DFT results

Compound	Space group	Case	Theory	Remark	Result	experiment
In3GaAl2N6	P3m1	-1% uniaxial strain along [0001]	HSE06@PBE	-	calculated band gap 1.29 eV	-
NiFe2	Fm-3m	-	PET-OMat-S (machine-learned potential)	-	bulk modulus B 121 GPa	NiFe2 (alloy, Fm-3m): bulk modulus = 101.6 GPa (298 K, adiabatic)
TlFeF4	C2/c	-	PBE+U	-	net spin moment 0.00 μB per atom	-
β-indium sulphide	-	-	DFT-LDA	-	cell volume per atom 23.1 Å3/atom	volume = 23.49 Å³/atom (293 K, diffraction)
RuPdNiSi6	Imm2	-	optB88-vdW	-	ΔEf -0.20 eV/atom	-
ordered In0.5Ga0.5N	Pmc21	-	WC	-	calculated band gap 0.30 eV	In0.5Ga0.5N (alloy, wurtzite, P63mc): band gap = 1.75 eV (film, 295 K, optical absorption)
Zn7S4Se3	R3m	+1.2% biaxial strain in the (0001) plane	GGA-PBEsol	-	cell volume per atom 20.9 Å3/atom	-
Si7Ge3Sn4	Imm2	-	r²SCAN	-	average DOS within approximately ±0.4 eV of the Fermi level 0.060 states/eV per atom	-
InB2As2P	P3m1	-	PET-OMat-S (machine-learned potential)	-	ΔEf 0.03 eV/atom	-
dimanganese phosphide	P-62m	no spin	WC	doubtful: the average over energy may be far from the value at the Fermi level itself, and can even change the other way	average DOS within approximately ±0.2 eV of the Fermi level 1.098 states/eV per atom	-
LiNa2CuSe2	P-6m2	-0.5% biaxial strain in the (0001) plane	PW91	-	calculated lowest direct bandgap 0.476 eV	-
TaCoCu	Imma	-	PET-OMat-S (machine-learned potential)	without LO-TO splitting	ω_max(Γ) 375 cm⁻¹	-